Simulation summary

## MgZnO2 (space group P3m1), +2.4% biaxial strain in the (0001) plane
GGA-PBEsol results
computed smallest direct gap: 1.510 eV
measured: MgZnO2 (alloy, P63mc): band gap = 4.5 eV (film)

## HfSn3O8 (space group P2, monoclinic)
GGA-PBE results
computed smallest direct gap: 2.426 eV